First-principles data

According to HSE06@PBE, a free-standing 2D crystal of SnSSe (space group No. 11) (2 layers) has a calculated smallest direct gap of 1.638 eV.

According to PBE+D3(BJ), a (11-20)-oriented surface of MgZn2O3 (space group No. 156) (8.1 Å film) has an ionization energy of 5.68 eV.

At the PBE level, Zn2Al5 (space group C2/m) shows a density of states within about 0.2 eV of the Fermi level of 0.378 states/eV per atom.

According to LDA, a (110)-oriented surface of Ge2N2O (space group No. 36) (4.9 Å film) has an electron affinity of 4.81 eV.

At the r2SCAN+D3(BJ) level, SnSiGe2O8 (space group No. 5) (remark: doubtful: it includes the strain energy of another functional's geometry) shows an energy of mixing from SnSi3O8 and SnGe3O8 in the C2 structure of 3.366 meV/atom.

According to PBE+D3(BJ), a free-standing 2D crystal of InGaS2 (space group No. 160) (3 layers) (remark: doubtful) has an ionization energy of 5.46 eV.

At the HSE06 level, Cu substituting for Cd in CdHgSTe (space group R3m) (1 in 7) (remark: doubtful) shows a net spin moment of the cell of 2.994 μB.

At the rVV10 level, InGaSe2 (space group No. 156) shows a calculated widest gap near the Fermi level of 0.379 eV and a calculated gap between filled and empty levels of 0.379 eV.

According to LAK, a neutral Cd vacancy in wurtzite CdSe (space group P63mc) (36-atom cell) (remark: doubtful: the moment doesn't fit the electron count, so bands are partly filled on this k-mesh) has a net spin moment of the cell of 1.25 μB and a largest spin moment on one atom of 0.191 μB.

According to PBE, lithium aluminum disulfide (space group No. 160) has a mean electron effective mass of 0.27 m_e.

At the HSE06 level, Pb5SeTe4 (space group No. 12) shows a calculated smallest direct gap of 1.194 eV.

At the HSE06@PBE level, Bi3SbTe6 (space group Pm) shows a calculated smallest direct gap of 0.494 eV.

According to PBE, a neutral Si monovacancy (next to 3 Mo, 1 Nb, 5 Si and 1 W) in NbWMoSi6 (space group No. 42) (27-atom cell, from the pure elements) (remark: doubtful: it includes the strain energy of another functional's geometry) has a formation energy of 2.90 eV.

At the PET-MAD-S 1.6 (machine-learned potential) level, TaNbWC3 (space group No. 44) (remark: without LO-TO splitting) shows a highest zone-center phonon frequency of 614 cm-1.

At the LDA level, orthorhombic thallium iodide shows a volume of 35.4 Å³/atom. In the lab, it shows a volume of 38.86 Å³/atom (diffraction).

According to r²SCAN, a neutral C monovacancy (site 3 of 3) in Si5C3 (space group No. 1) (32-atom cell) has a density of states within about 0.4 eV of the Fermi level of 0.116 states/eV per atom.

At the PBE level, Ta2NbWAl12 (space group No. 47) shows a density of states within about 0.4 eV of the Fermi level of 0.240 states/eV per atom.

At the PBEsol level, the (110) surface of LiIrGa2 (space group Fm-3m) (4.3 Å film) shows a work function of 3.81 eV.

At the optB88-vdW level, a neutral Ga-on-In antisite in InGa2As3 (space group No. 8) (under +0.8% of biaxial strain in the (10-10) plane ({211} on the underlying cubic axes), 24-atom cell) (remark: doubtful: the k-points may have missed a band edge, or a crossing of bands) shows a calculated gap between filled and empty levels of 0.019 eV.

According to LDA, Mg3H2Cl4 (space group No. 139) (remark: doubtful: it includes the strain energy of another functional's geometry) has a formation energy of -1.33 eV/atom.

According to rigid-ion Morse (force field), ZrSnGeSiO8 (space group No. 82) has a shear modulus (Hill average) of 87.80 GPa, a Young's modulus (Hill average) of 232.1 GPa, an elastic constant C11 of 423.8 GPa, an elastic constant C12 of 247.7 GPa, an elastic constant C13 of 111.6 GPa and an elastic constant C33 of 273.1 GPa.

According to vdW-DF2, a neutral W monovacancy in TiWCS (space group No. 187) (32-atom cell) has a density of states within about 0.4 eV of the Fermi level of 0.426 states/eV per atom.

According to PBE, a thin (111)-oriented layer of rubidium sulfide (about 9 Å thick, with K for the outermost Rb) has a calculated smallest direct gap of 2.050 eV.

At the r²SCAN level, ScGaY2N4 (space group Pm) shows a mean electronic relative permittivity of 6.306 and a long-wavelength refractive index (mean over directions) of 2.511.